First-principles data

Experimentally, MgO2 (Pa-3) has an optical gap of 4.41 eV (nanostructure, UV-Vis absorption). M11 predicts that magnesium dioxide [Pa-3, no. 205] (-3% biaxial strain in the (001) plane) has a calculated bandgap energy of 12.25 eV. WC predicts that AgSbS [C2/m, no. 12] has a calculated bandgap energy of 0.00 eV. DFT-LDA gives La3CaMg2 [P4/mmm, no. 123] a calculated bandgap energy of 0.00 eV. r2SCAN+SOC gives Ba2Au2Sn [Immm, no. 71] (-3% biaxial strain in the (100) plane) a calculated bandgap energy of 0.00 eV. sX-LDA predicts that RhCu2Zn4 [I4/mmm] (on the lattice of RhPt2Zn4) has a calculated bandgap energy of 0.00 eV. GGA-PBEsol gives ordered Hg0.2Zn0.8S0.2Se0.8 [R3m, no. 160] (+1% biaxial strain in the (10-10) plane, other dimensions held) (remark: doubtful: the gap is so narrow that the bands may be crossed or inverted) a calculated bandgap energy of 0.12 eV. rev-vdW-DF2 gives Sn2TiTe6 [C2/m, no. 12] a calculated bandgap energy of 0.00 eV. DD-r2SCANH+SOC gives monoclinic hafnium molybdate [C2/c, no. 15] (-2% biaxial strain in the (001) plane) a calculated bandgap energy of 5.32 eV. DD-r2SCANH+SOC predicts that LaBi2O4I [P4/mmm, no. 123] has a calculated bandgap energy of 2.01 eV. r2SCAN+rVV10 gives MnRuP4 [P2/m, no. 10] a calculated bandgap energy of 0.00 eV. HSE predicts that AgNiZn2 [P4/mmm, no. 123] has a calculated bandgap energy of 0.00 eV. HSE gives Li2ZnSnSeTe3 [Cm] a calculated bandgap energy of 1.29 eV. LAK predicts that ordered Cd0.75Hg0.25S0.25Se0.75 [Amm2, no. 38] has a calculated bandgap energy of 0.71 eV. Experiment gives SrZnO2 (Pnma) a band gap of 3.95 eV (nanostructure, optical absorption edge). HSE predicts that strontium zincate [R-3m, no. 166] (at 6 GPa) has a calculated bandgap energy of 4.01 eV. Experiment gives Ga0.25Al0.75N (alloy, wurtzite, P63mc) a band gap of 5.25 eV (film, 300 K, deep-UV photoluminescence). sX-LDA gives ordered Ga0.25Al0.75N [P-4m2, no. 115] (-2.4% biaxial strain in the (001) plane) a calculated bandgap energy of 4.06 eV. HSE gives Cd4Hg2S4TeSe [P1, no. 1] (+4.5% biaxial strain in the (001) plane, other dimensions held) a calculated bandgap energy of 0.94 eV. As measured, Si (diamond-type) has a band gap of 1.1 eV (indirect). HSE gives Si [Cmcm] a calculated bandgap energy of 0.00 eV. WC predicts that Li3AgSi2O6 [P21] (on the lattice of Li3AgGe2O6) has a calculated bandgap energy of 2.17 eV. Measurements on unstrained CuAlSe2 (chalcopyrite, I-42d) find a band gap of 2.67 eV (298 K). DFT-LDA predicts that CuAu-ordered copper aluminum selenide (+0.8% uniaxial strain along [110]) has a calculated bandgap energy of 0.99 eV. SCAN0 predicts that Rb4SiCN4 [C2/m] has a calculated bandgap energy of 3.17 eV. HSE predicts that cubic CaHfF6 has a calculated bandgap energy of 9.53 eV. HSE gives LiNi2P2 [I4/mmm, no. 139] (+4.5% biaxial strain in the (001) plane, other dimensions held) a calculated bandgap energy of 0.00 eV. HSE predicts that calcium nitride bromide [R-3m, no. 166] has a calculated bandgap energy of 3.56 eV. HSE gives Lu2S2Te [Immm] a calculated bandgap energy of 2.47 eV. revPBE0 predicts that InAl2N3 [Imm2, no. 44] (+1.2% biaxial strain in the (001) plane) has a calculated bandgap energy of 3.67 eV. HSE gives Ti2NbZn3 [P4/mmm, no. 123] a calculated bandgap energy of 0.00 eV. In the lab, WP (Pnma) shows a band gap of 0 eV (a metal, no gap). HSEsol gives orthorhombic tungsten monophosphide a calculated bandgap energy of 0.00 eV. r²SCAN gives RuCo3 [R-3m, no. 166] a calculated bandgap energy of 0.00 eV. HSE predicts that Ga3PAs2 [Cmc21, no. 36] has a calculated bandgap energy of 1.72 eV. GGA-PBEsol gives Be5Zn [F-43m, no. 216] a calculated bandgap energy of 0.00 eV. Experimentally, InSb (F-43m) has a band gap of 0.17 eV (298 K, direct). HSE gives InSb [I41/amd] (remark: doubtful: it relaxed to a cell whose proportions differ from the given one's by over 8%) a calculated bandgap energy of 0.00 eV. In the lab, La3TaO7 (orthorhombic weberite, Cmcm) shows a band gap of 4.6 eV. HSE predicts that La3TaO7 [C2221, no. 20] has a calculated bandgap energy of 5.15 eV.